- triclinic K4AsP3H4 (P1): PET-MAD-S 1.6 (machine-learned potential) atomic volume 26.2 Å3/atom
- cubic strontium stannate (Pm-3m): mBEEF atomic volume 13.5 Å3/atom; vs experimental value: SrSnO3 (Pnma): volume 13.13 Å³/atom (diffraction)
- tetragonal Fe3CoPt4 (P4/mmm): r2SCAN atomic volume 13.8 Å3/atom
- BiSbP2Te6 (Cm): rev-vdW-DF2 atomic volume 30.5 Å3/atom
- orthorhombic Ac4Cu2Ag2O4SeS3 (Fmm2): r2SCAN atomic volume 19.8 Å3/atom
- triclinic Zr4Zn2O (P-1): HSE06 atomic volume 17.6 Å3/atom
- Pd5Ag2Au (Cmmm): EAM (force field) atomic volume 15.4 Å3/atom
- monoclinic Pb4AtI7 (Cm): r2SCAN+rVV10 atomic volume 42.7 Å3/atom
- tetragonal palladium silicide (P4/nmm): r2SCAN atomic volume 14.6 Å3/atom; vs experimental value: Pd2Si (P-62m): volume 13.94 Å³/atom (diffraction)
- Be2Si2AsP3 (Pm): PBEsol atomic volume 17.0 Å3/atom
- Co2Ag3Cu3 (C2/m): r2SCAN atomic volume 13.7 Å3/atom
- Ti4IrAg (P4/mmm): r2SCAN atomic volume 16.3 Å3/atom